DFT results

Task: estimate the PBE result for LaScAl₂O₆ (R32).
Answer: computed minimum direct band gap 3.776 eV

Task: estimate the PBEsol result for Pb₃Zr₂TiO₉ (Pm) (+1.6% biaxial strain parallel to (010), zero out-of-plane strain).
Answer: computed minimum direct band gap 2.832 eV

Q: What does GW (G₀W₀@PBE) give for cubic perovskite cesium zinc trifluoride?
A: The computed minimum direct band gap is 7.458 eV.

Q: What does PBEsol give for Li₈HfO₆ (R3̄) (biaxially strained by +2% in the (0001) plane)?
A: The computed minimum direct band gap is 5.140 eV.

Task: estimate the PBEsol result for InGaAl₂Sb₄ (P3m1) (remark: doubtful: the gap is so narrow that the bands may be crossed or inverted).
Answer: computed minimum direct band gap 0.042 eV

Q: What does r2SCAN give for TiWO₅ (I4mm)?
A: The computed minimum direct band gap is 1.082 eV.

Task: estimate the HSE06@PBE result for potassium azide (KN₃) (P4/mmm) (constrained to the RbN₃ lattice).
Answer: computed minimum direct band gap 4.813 eV

Task: estimate the PBEsol result for sodium thiophosphate (Na₃PS₄) (I4̄3m) ([111] axis strained by +4.5%, remaining dimensions unchanged).
Answer: computed minimum direct band gap 2.156 eV
As measured, unstrained Na3PS4 (P-421c) has a band gap of 4.05 eV (powder, UV-vis diffuse reflectance).